DFT results

Ca2O7SrTi2 (I4/mmm, no. 139)
functional: PBEsol
average high-frequency dielectric constant: 5.497
n∞ (orientational average): 2.345
linear birefringence (e-ray index minus o-ray index): -0.026
lowest optical phonon frequency at Γ (imaginary shown as negative): 23.34 1/cm

CaGaPtY (Amm2, no. 38)
functional: HSE06
transverse wave speed cT in a polycrystalline solid: 1.865 km/s
θD^el: 216.1 K

RuSbTa (F-43m, no. 216)
functional: GLLB-SC
computed lowest direct bandgap: 2.412 eV

Pt2Ru4TaW (I4/mmm, no. 139)
functional: HSE06
computed energy band gap: 0.00 eV

CuGaSnTe4 (I-4, no. 82)
functional: HSE06
density: 5.710 g cm⁻³
mean NN distance: 2.644 angstrom
cell length a: 6.067 angstrom
unit cell dimension c: 12.05 angstrom
mean Ga-site bond distance (CN = 4): 2.642 angstrom

CdPb6S7 (I4/mmm, no. 139)
functional: r2SCAN+rVV10
computed lowest direct bandgap: 0.899 eV

InWN3 (P21/m)
functional: r2SCAN
remark: doubtful: the cell may not be fully relaxed
average high-frequency dielectric constant: 7.529

C2InMn2 (Cmmm, no. 65)
functional: BEEF-vdW
remark: not the ground state
net magnetic moment μ: 1.29 Bohr magnetons per atom

Ge3S2Se2Sn3Te2 (Cm, no. 8)
functional: PBEsol
Voigt–Reuss–Hill shear modulus: 23.75 GPa
VRH Young's modulus: 59.71 GPa
maximum zone-centre vibrational frequency of the computational cell: 208.7 1/cm
mixing energy relative to Sn3Ge3Se4Te2 and Sn3Ge3S4Te2 in the Cm structure: -3.537 meV per atom
Voigt-Reuss-Hill Poisson ratio ν_VRH: 0.257
polycrystalline longitudinal sound velocity: 3.516 km/s

Au3In (Pmmn, no. 59), -2% uniaxial strain along [001]
functional: PBEsol
remark: doubtful
strain energy: 1.974 meV per atom

LuNi4Sn (Cmmm)
functional: r2SCAN
remark: without LO-TO splitting
highest Γ-point phonon frequency: 329 1/cm

antiperovskite AuCa3N, -1.2% uniaxial strain along [001]
functional: optB88-vdW
cell volume per atom: 21.9 Å³/atom
expt.: unstrained AuCa3N (Pm-3m): volume 22.42 Å³/atom (diffraction)